CaGaAsO (P6$_{3}$mc), +1.5% shear strain between [0001] and [1-100] by HISS => computed minimum vertical band gap 3.048 eV, harmonic average of the effective mass of holes over crystal directions 0.240 m₀, strain energy 0.421 meV per atom, σ$_{shear}$ 0.471 GPa
ordered SnHg$_{0.5}$Zn$_{0.5}$S$_{2}$ (Cm) by r²SCAN0 => computed minimum vertical band gap 1.895 eV
2H delafossite copper gallium oxide, -1% uniaxial strain along [0001] by r²SCAN0 => computed minimum vertical band gap 4.851 eV; vs experimental value: CuGaO2 (Pna21): optical gap = 1.47 eV (at an unstated temperature, by diffuse reflectance, on a powder)
C15H15N3O2 (P-1), at 2 GPa by HISS => computed minimum vertical band gap 2.210 eV, harmonic average of the effective mass of holes over crystal directions 2.026 m₀